DFT results

1. Ga₂InN₃ in Imm2: PBE+D3 cell volume per atom 13.0 Å³/atom
2. Al₄NbMo in P2, at 7.5 GPa: CHGNet 0.3.0 (machine-learned potential) cell volume per atom 15.0 Å³/atom
3. half-Heusler SnNiTh: SCAN cell volume per atom 23.2 Å³/atom; vs measured: volume 23.35 Å³/atom (diffraction)
4. Hg₂MgS₃ in P3m1: r²SCAN cell volume per atom 25.1 Å³/atom
5. VTaO₅ in I4mm, at 8 GPa: PBE cell volume per atom 16.2 Å³/atom; vs measured: VTaO5 (Pnma) at ambient pressure: volume 16.19 Å³/atom (diffraction)
6. SnTiBa₂O₆ in P4mm, +0.5% biaxial strain in the (001) plane: PBE cell volume per atom 14.1 Å³/atom
7. CdAu₂Pt₂Ge in P6̄m2, at 4.5 GPa: PET-OMat-S (machine-learned potential) cell volume per atom 16.9 Å³/atom
8. Na₄TeO₅ in P1̄: PET-OMat-S+D3(BJ) (machine-learned potential) cell volume per atom 12.2 Å³/atom; vs measured: volume 11.88 Å³/atom (diffraction)
9. Cu2InAlO4 in C2/m, -0.5% uniaxial strain along [100]: PBEsol cell volume per atom 11.7 Å³/atom
10. WPb₂O₅ in Pnma: PBE cell volume per atom 15.0 Å³/atom
11. rock-salt LiCl in Fm-3m: r²SCAN+D3(BJ) cell volume per atom 15.9 Å³/atom; vs measured: volume 17.00 Å³/atom (diffraction)
12. CSi3 in P-4m2, at 3 GPa: GFN1-xTB (tight binding) cell volume per atom 15.7 Å³/atom
13. Ga₄As₃Sb in R3m, -1.6% biaxial strain in the (0001) plane: LDA cell volume per atom 23.3 Å³/atom
14. Mo₃TaS₈ in Imm2, +0.5% uniaxial strain along [001]: PBE+D3(BJ) cell volume per atom 17.6 Å³/atom
15. CuBa₂Se₃ in P6̄, at 1.5 GPa: PET-MAD-S 1.6 (machine-learned potential) cell volume per atom 36.6 Å³/atom
16. Cd4SSe2Te in P3m1: Stillinger-Weber (force field) cell volume per atom 28.4 Å³/atom
17. cubic double perovskite AlSr₂SbO₆: PBE+D4 cell volume per atom 12.2 Å³/atom
18. PbSi₃C₂Ge₂ in P3m1: GFN1-xTB (tight binding) cell volume per atom 17.3 Å³/atom
19. Co3IrSi4 in R3: GFN1-xTB (tight binding) cell volume per atom 12.4 Å³/atom
20. PbTe in Fm-3m, at 4 GPa: r²SCAN cell volume per atom 32.0 Å³/atom; vs measured: PbTe (Fm-3m) at ambient pressure: volume 33.36 Å³/atom (120 K, diffraction)
21. Fe₂Mn in C2/m: PET-OMat-S (machine-learned potential) (remark: doubtful) cell volume per atom 11.0 Å³/atom
22. Bi₃Sb in Cm, +0.75% uniaxial strain along [100]: optB88-vdW cell volume per atom 37.3 Å³/atom
23. TaMoN2 in P-3m1, +0.8% biaxial strain in the (10-10) plane: PET-OMAD-S (machine-learned potential) cell volume per atom 10.3 Å³/atom
24. Cu₃S₂Se in P6̄m2, -1.2% uniaxial strain along [0001]: SevenNet-l3i5 (machine-learned potential) cell volume per atom 18.0 Å³/atom